Simulation summary

| crystal | space group | case | expt. | method | calculated electronic band gap [eV] |
|---|---|---|---|---|---|
| La₄Ru₄AlGa | #5 | -1.2% isotropic strain within the (100) plane | - | HSE06 | 0.00 |
| vacancy-ordered double perovskite Cs2TeBr6 | Fm-3m | - | optical gap = 1.9 eV (powder, absorption edge) | DD-r2SCANH | 3.68 |
| La₂NiSnO₆ | #123 | at p = 6 GPa | - | HSEsol | 1.55 |
| V2ReS6 | Cm | -1.5% uniaxial strain along [010] | - | r2SCAN+rVV10 | 0.00 |
| RuSe₂ | #194 | - | RuSe2 (pyrite, Pa-3): optical gap = 1.0 eV (polycrystal) | LDA | 0.00 |
| In₄Se₃ | #166 | with the lattice vectors of Bi₄Se₃ | unstrained In4Se3 (Pnnm): band gap = 0.65 eV | rSCAN | 0.00 |
| RbCd₄P₂As | #166 | - | - | mBEEF | 0.21 |
| VCu | #221 | with the lattice vectors of VRu | - | HSE12 | 0.00 |